Calculated properties

rhombohedral Pt3TeSe5 (R3, no. 146) | rev-vdW-DF2 (remark: doubtful: it includes the strain energy of another functional's geometry) | ΔE_f: -0.4 eV atom⁻¹
tetragonal Ga2Ru4Sc3Hf3 (I4/mmm, no. 139) | HSE06 hybrid DFT | calculated band-gap energy: 0.0 eV
monoclinic GaNaBr3 (C2/m, no. 12) | PET-OMat-S (machine-learned potential) (remark: doubtful: it relaxed to a cell whose proportions differ from the given one's by over 8%) | ΔE_f: -1.2 eV atom⁻¹
hexagonal SnTi4C2Se (P-6m2, no. 187) | DFT (PBEsol) | c33: 301.0 GPa | c44: 121.6 GPa | Poisson's ratio (Voigt–Reuss–Hill average): 0.216 | speed of sound (longitudinal, polycrystalline): 7.001 km/s | polycrystalline transverse sound velocity: 4.214 km/s | elastic Debye temperature θ_D: 578.3 K
orthorhombic boron monosulfide (BS) (Fmm2, no. 42) | SevenNet-0+D3(BJ) (machine-learned potential) (remark: without LO-TO splitting) | top zone-centre optical mode: 776 cm^-1; vs observed: BS (rhombohedral layered r-BS, R-3m): highest zone-centre phonon = 1041 cm⁻¹ (powder, Raman scattering)
monoclinic Sc6SbAs3Se2 (C2, no. 5) | r2SCAN+SOC | average volume per atom: 21 Å3/atom
3R-copper(I) aluminate, -1% uniaxial deformation along [0001] | CAM-B3LYP | calculated band-gap energy: 7.0 eV
rhombohedral SnRh2Ba (R-3m, no. 166), +0.75% uniaxial deformation along [0001] | DFT-LDA | N(E) within ~0.2 eV of E_F: 0.728 states/eV per atom | ⟨v_F⟩: 4.191 10⁵ m/s